Calculated properties

We ran LDA on AsCu2 (space group Fm-3m, No. 225) and found that its atomic volume is 14.4 Å³ per atom. Experiment gives AsCu2 (P4/nmm) a volume of 14.21 Å³/atom (diffraction). When CuRh2Si (space group P4/mmm, No. 123) is calculated with PBEsol, the atomic volume is 12.5 Å³ per atom.